Calculated properties

r²SCAN gives the neodymium thallium nitride Nd3TlN (Pm-3m, No. 221) (remark: 4f moments left out) a net spin moment of 0.00 μB per atom.
r²SCAN predicts that the (110) surface of Mg$_{2}$CoGa$_{3}$ (Cmcm) has a work function φ of 3.96 eV.
r²SCAN predicts that the neutral N vacancy in Ti$_{4}$SiN$_{2}$ (P6$_{3}$/mmc) (nitrogen-rich environment) has an E$_{form}$ of 4.25 eV.
r2SCAN+rVV10 gives the (0001) surface of ordered Hf$_{0.25}$Ti$_{0.75}$ (P6/mmm) a surface energy per unit area of 2.38 J m-2.
optB86b-vdW predicts that ScTeSe$_{4}$ (C2/m) has a formation energy per atom of -0.64 eV/atom.
r²SCAN predicts that the (112) surface of TaNiSi (Pnma) (spin-unpolarized) has a work function φ of 4.66 eV.
r²SCAN predicts that the (101) surface of Ca2LaGeN (P4/mmm) has a surface energy per unit area of 0.92 J m-2.
HSE gives SbTe2F6 (P-1) a computed E$_{gap}$ of 1.18 eV.
r²SCAN predicts that ordered Cu$_{2}$Hg$_{0.6}$Zn$_{0.4}$SnS$_{4}$ (C2) has a K$_{0}$ of 74 GPa.
r²SCAN gives Ni$_{3}$PtSi$_{4}$ (P2$_{1}$/m) a formation energy per atom of -0.53 eV/atom.
G0W0@r2SCAN, with the vacuum from r2SCAN predicts that the (100) surface of Pb3(AsO4)2 (P21/c) has a G0W0 electron affinity of the most stable surface of 1.63 eV and a G0W0 ionization potential of the most stable surface of 7.02 eV.
r²SCAN predicts that the (130) surface of Na$_{2}$MnSe$_{2}$ (Ibam) has a surface energy per unit area of 0.37 J m-2.
r²SCAN gives the (10-10) surface of IrSb (P63/mmc) a work function φ of 4.82 eV.
r²SCAN predicts that the (221) surface of Pd6BiSb (Pmma) has a surface energy per unit area of 1.05 J m-2.
r2SCAN+rVV10 predicts that Na2HgF4 (I41/amd) has an average volume per atom of 13.2 Å^3/atom.
r²SCAN gives TcRu$_{3}$ (P6$_{3}$/mmc) an average volume per atom of 13.6 Å^3/atom.
r²SCAN gives LiNi$_{4}$Zn$_{3}$ (Pmmm) a K$_{0}$ of 145 GPa.
r²SCAN predicts that the (110) surface of potassium dititanate (C2/m) has a surface energy per unit area of 0.58 J m-2.
r2SCANh gives AgIrS$_{2}$ (R$\bar{3}$m) an average volume per atom of 19.5 Å^3/atom.
r2SCAN+rVV10 predicts that epsilon-dititanium nitride (P4$_{2}$/mnm) has an elongation of the crystal's equilibrium form of 1.07, a Wulff shape flatness of 1, a relative area of the most exposed facet family in the Wulff construction of 39 %, an average surface energy of the equilibrium crystal shape of 2.772 J m-2, a formation energy at a particle size of 5 nm of -1.243 eV/atom and a Wadell sphericity of the Wulff polyhedron of 0.95.
r²SCAN gives Sm$_{2}$Cu$_{2}$Tl (Cmmm) (remark: 4f moments left out) a net spin moment of 0.00 μB per atom.
r²SCAN predicts that Nb$_{36}$RhSi$_{23}$ (Pmm2) has an average volume per atom of 15.9 Å^3/atom.
r2SCANh gives monoclinic Gd$_{2}$MoO$_{6}$ (remark: the magnetic order is undecided) a largest atomic magnetic moment of 6.87 Bohr magnetons, a magnetisation μ$_{0M}$ of 0.00 T and a min(E$_{non}$-FM) − E$_{FM}$ of -1 meV per magnetic atom.
r²SCAN gives the iridium zinc boride Ir2ZnB2 (I4/mmm, No. 139) a net spin moment of 0.00 μB per atom.
RPBE gives the (101) surface of Rb2In3 (I4/mmm) (remark: relaxed again to a volume 12% larger than its try's) a DFT-RPBE adsorption energy E$_{ads}$ of H of 0.05 eV.
r²SCAN predicts that the (110) surface of ScIrCu (Imma) has a surface energy per unit area of 1.88 J m-2.
r²SCAN gives Zr$_{30}$Sn$_{18}$Si$_{5}$Sb (R$\bar{3}$m) a net spin moment of 0.00 μB per atom.
DD-r2SCANH with spin-orbit coupling predicts that xenotime-type lutetium(III) phosphate has an excess of the smallest direct bandgap over the fundamental bandgap at the DD-r2SCANH level of 0.00 eV.
the study of doping limits (r2SCAN+rVV10, against HSE06's band edges) predicts that KGe$_{2}$N$_{3}$ (Cmc2$_{1}$) has an n-type doping limit (E$_{CBM}$ − E$_{F}$) of 0.05 eV, an E$_{pin}$(p-type) − E$_{VBM}$ of 0.74 eV and a minimum of the electron and hole doping limits of 0.05 eV.
r²SCAN predicts that Zn2Mn3O8 (P4332) has a formation energy per atom of -1.92 eV/atom.
r2SCANh predicts that BiCu$_{4}$Al$_{3}$(SO$_{4}$)$_{8}$ (C2/m) has an average volume per atom of 13.2 Å^3/atom.
r2SCAN+U gives manganese metagermanate ilmenite an average volume per atom of 10.5 Å^3/atom. Experiment gives MnGeO3 (Pbca) a volume of 12.07 Å³/atom (diffraction).